| compound | space group | system | experimental value | method | volume [Å³ per atom] |
|---|---|---|---|---|---|
| Zn2InAsSe2 | P3m1 | - | - | r2SCAN+rVV10 | 24.5 |
| V$_{2}$O$_{5}$ | C2/m, monoclinic | no spin | V2O5 (C2/m): volume 12.42 Å³/atom (diffraction) | r2SCAN+rVV10 | 12.3 |
| SrBi$_{2}$O$_{4}$ | C2/m, monoclinic | - | - | DFT-r2SCAN | 19.0 |
| CuRe2O6 | Immm | - | - | DFT-r2SCAN | 11.2 |
| Sc2Zr3Sb3 | P63/mcm | - | - | DFT-r2SCAN | 22.3 |
| Sc$_{4}$HO$_{3}$ | Pm-3m, cubic | - | - | DFT-r2SCAN | 11.1 |
| RaO | Fm-3m, cubic | - | - | DFT-r2SCAN | 23.5 |
| MnGeTe$_{2}$ | R-3m, rhombohedral | - | - | DFT-r2SCAN | 25.8 |